Calculated properties

crystal & symmetry & system & functional & remark & bulk modulus K [GPa] & measured \\
\hline
HfSiC2 & R3m & - & SevenNet-l3i5 (machine-learned potential) & doubtful: the cell is unstable against strain in DFT & 166 & - \\
cubic PbBi & Fm-3m, No. 225 & - & PBE & - & 39 & - \\
Cd4S3Se & P3m1 & - & PBEsol & - & 59 & - \\
monoclinic CdCu3O4 & Pm, No. 6 & - & MACE-MPA-0 (machine-learned potential) & - & 68 & - \\
cubic NbWMo2 & Fm-3m, No. 225 & - & PBE & - & 250 & - \\
Y2SeTe2 & P-6m2 & - & PBE & - & 44 & - \\
BaSe & Fm-3m & on the lattice of BaS & WC & - & 62 & unstrained BaSe (NaCl type, Fm-3m): bulk modulus = 36 GPa (mean cation polyhedral modulus, equals crystal's by symmetry) \\
hexagonal niobium carbide & P-6m2, No. 187 & cell parameters taken from NbN & PET-OMAD-S (machine-learned potential) & - & 335 & unstrained NbC (Fm-3m): bulk modulus = 296 GPa \\
cubic Li2InCd & Fm-3m, No. 225 & at 2 gigapascals & PBEsol & - & 46 & - \\
zinc-blende indium arsenide & F-43m, No. 216 & - & r2SCAN & - & 57 & bulk modulus = 57.9 GPa (zincblende) \\
rhombohedral scandium aluminate & R-3, No. 148 & 36% unlike-species pairs, R3 ordering & SevenNet-0 (machine-learned potential) & - & 202 & ScAlO3 (GdFeO3-type perovskite, Pnma): bulk modulus = 218 GPa (isothermal, from high-pressure compression) \\
tetragonal AuPd & P4/mmm, No. 123 & cell parameters taken from AuCu & MACE-MPA-0 (machine-learned potential) & - & 252 & - \\
PdNiSi2 & P4mm & - & PET-OMat-S (machine-learned potential) & - & 160 & - \\
SnGe2SiO8 & Imm2 & - & rigid-ion Morse (force field) & - & 263 & - \\
In2Ga3P5 & R3m & - & PBEsol & - & 75 & - \\
rhombohedral Na2Ba6BiAsO12 & R-3, No. 148 & - & MACE-MPA-0+D3(BJ) (machine-learned potential) & - & 77 & - \\
orthorhombic NbWV2Ge8 & Pmmm, No. 47 & - & PET-OMAD-S (machine-learned potential) & - & 149 & - \\
MgS & F-43m & - & PBEsol+D3(BJ) & - & 63 & MgS (Fm-3m): bulk modulus = 78.9 GPa \\
triclinic Sc2Nb2AuAg & P1, No. 1 & ordered P1 structure & PET-OMat-S (machine-learned potential) & - & 102 & - \\
rhombohedral ScBi2FeO6 & R3, No. 146 & - & PBEsol & not the ground state & 110 & - \\
Ag2CuAl & Pmm2 & - & SevenNet-l3i5 (machine-learned potential) & - & 102 & - \\
K & Im-3m & - & BLYP & doubtful: the pseudopotential, basis or grid may have caused an error & 6 & bulk modulus = 3.4 GPa (from measured elastic constants) \\
tetragonal rutile tin dioxide & - & - & LDA+U & - & 189 & bulk modulus = 205 GPa \\
monoclinic ZrGeSi2O8 & C2, No. 5 & - & MACE-MPA-0 (machine-learned potential) & - & 15 & - \\